DFT results

* Zn4Ni5Te3O18 [C2/c]: r2SCAN+U average volume per atom 10.9 Å³ per atom
* ZrTiSnO6 [P42nm]: DFT-r2SCAN average volume per atom 11.8 Å³ per atom
* monoclinic NpMnLiS4 [C2/c]: DFT-r2SCAN average volume per atom 21.9 Å³ per atom
* orthorhombic FeYGe2 [Pnma]: DFT-r2SCAN average volume per atom 18.1 Å³ per atom
* monoclinic Cs2NpO10S2 [P21/c]: DFT-r2SCAN average volume per atom 18.2 Å³ per atom
* SrAu2ZnSn [I-4m2]: DFT-r2SCAN average volume per atom 23.2 Å³ per atom
* brannerite-type magnesium metavanadate: DFT-r2SCAN average volume per atom 11.2 Å³ per atom; vs experimental value: volume = 11.28 Å³/atom (diffraction)
* trigonal Hg3PF6 [P-31m]: DFT-r2SCAN average volume per atom 16.1 Å³ per atom